First-principles data

Crystal, Symmetry, System, Functional, Remark, Result, measured
Pb2HfTiO6, P4mm, at 10 GPa, PBE, -, lattice constant a 3.980 angstrom; length of lattice vector c 8.102 angstrom; mass per unit volume 9.535 g cm⁻³; avg. NN distance r_NN 2.073 angstrom, -
LiAuCu, #74, -, SevenNet-0 (machine-learned potential), -, mean atomic volume 17 Å³ per atom, -
cubic cesium cadmium chloride, -, +3% biaxial strain in the (001) plane, r²SCAN+D3(BJ), -, mean atomic volume 30 Å³ per atom, unstrained CsCdCl3 (Pm-3m): volume = 28.12 Å³/atom (diffraction)
IrRuCo2, P4/mmm, -, PBE, -, net magnetic moment μ 0.5 μ_B/atom, -
K2As2SnS6, #147, +1.5% uniaxial strain along [11-20], GW (G0W0@PBE), -, calculated direct band gap 2.578 eV, -
Ga2AlN3, #156, +2.4% uniaxial strain along [0001], LDA, -, mean atomic volume 11 Å³ per atom, -
PbAl2ZrO6, I-42m, -, MACE-MPA-0+D3(BJ) (machine-learned potential), without LO-TO splitting, top zone-centre optical mode 716 cm-1, -
VNbO4, #7, -, SCAN, doubtful: it includes the strain energy of another functional's geometry, enthalpy of formation -2.9 eV per atom, -
Fe7Pt8Pd, #65, -, EAM (force field), -, K_0 225 GPa, -
wurtzite aluminum arsenide, -, -, PET-OMAD-S (machine-learned potential), -, shear modulus (VRH average) 35.32 GPa; Young's modulus (Voigt–Reuss–Hill average) 90.76 GPa; C11 121.9 GPa; C12 52.88 GPa; C13 35.54 GPa; C33 141.2 GPa, "AlAs (F-43m): shear modulus = 42.4 GPa, Young's modulus = 116 GPa"
ScYTa2O8, #5, -, r2SCAN, -, enthalpy of formation -3.5 eV per atom, -
ScY2Al2N5, #160, on the lattice of ScIn2Al2N5, MS2, -, calculated direct band gap 2.717 eV, -
Ca2Mg2HfScGe4, #38, +0.8% biaxial strain in the (001) plane, PBEsol, -, calculated bandgap energy 0.0 eV, -
MoS2, -, sheet, PBEsol, -, IP 6.0 eV, -
CaF2-type cobalt disilicide, -, -, PBEsol, -, enthalpy of formation -0.6 eV per atom, formation enthalpy = -24.6 kcal/mol (298 K)
mercurous chloride (HgCl), #139, +2% biaxial strain in the (100) plane, LDA, doubtful, reciprocal of the direction-averaged inverse hole effective mass 0.699 m0, -
Zr3GeO8, I-42m, "+2.4% biaxial strain in the (001) plane, other dimensions held", LDA, -, "energy relative to the unstrained structure 22.19 meV atom⁻¹; average in-plane normal stress (+ tensile, − compressive) 13.32 GPa", -
W2Ni, #225, -, EAM (force field), -, shear modulus (VRH average) 40.31 GPa; Young's modulus (Voigt–Reuss–Hill average) 113.1 GPa; C11 252.5 GPa; C12 165.0 GPa; C44 38.16 GPa; Poisson's ratio (Hill) 0.403, -
HZO (HfZrO4), #115, +2.4% biaxial strain in the (001) plane, HSE06, -, calculated direct band gap 5.535 eV, -
Ag2MnSnS4, #121, -, MS2, -, largest atomic spin magnetic moment 4.248 μ_B, -
SnSSe, #164, +1% biaxial strain in the (0001) plane, r²SCAN+rVV10, -, electron effective mass 0.33 m0, -
HfPtSe4, #10, "+1.6% biaxial strain in the (100) plane, other dimensions held", PBE+D3(BJ), doubtful: the gap is so narrow that the bands may be crossed or inverted, calculated direct band gap 0.519 eV, -
FeNbAs2Cl2, #187, spins ferromagnetic, PBEsol, doubtful: it includes the strain energy of another functional's geometry, enthalpy of formation -0.5 eV per atom, -
ilmenite FeTiO3, R-3, -, PBE, -, net magnetic moment μ 0.8 μ_B/atom, -
LiNbO3-type magnesium titanate, #161, -, PBEsol, -, reciprocal of the direction-averaged inverse hole effective mass 1.820 m0; shear modulus (VRH average) 83.90 GPa; Young's modulus (Voigt–Reuss–Hill average) 216.3 GPa; C11 318.4 GPa; C12 128.4 GPa, -
HfGeSi4N8, #82, -4.5% biaxial strain in the (001) plane, GFN1-xTB (tight binding), -, calculated bandgap energy 2.2 eV, -
ZrTaMo2Si4, #25, -, RPBE, -, density of states within about 0.2 eV of the Fermi energy 0.600 states/eV per atom, -
Mg2OsH6, #225, -1.5% biaxial strain in the (111) plane, PBE, -, calculated direct band gap 3.378 eV, -
Al4P2AsSb, #25, -, PBEsol, -, mean atomic volume 23 Å³ per atom, -
AlPb2TaO6, #38, -, PBE, -, mean atomic volume 13 Å³ per atom, -
VCoSi, F-43m, +3% biaxial strain in the (001) plane, HSEsol, -, calculated direct band gap 1.584 eV, -
Sn2Si5Ge, #156, -0.5% uniaxial strain along [11-20], r2SCAN, -, "energy relative to the unstrained structure 0.265 meV atom⁻¹; uniaxial stress (+ tensile, − compressive) -0.636 GPa", -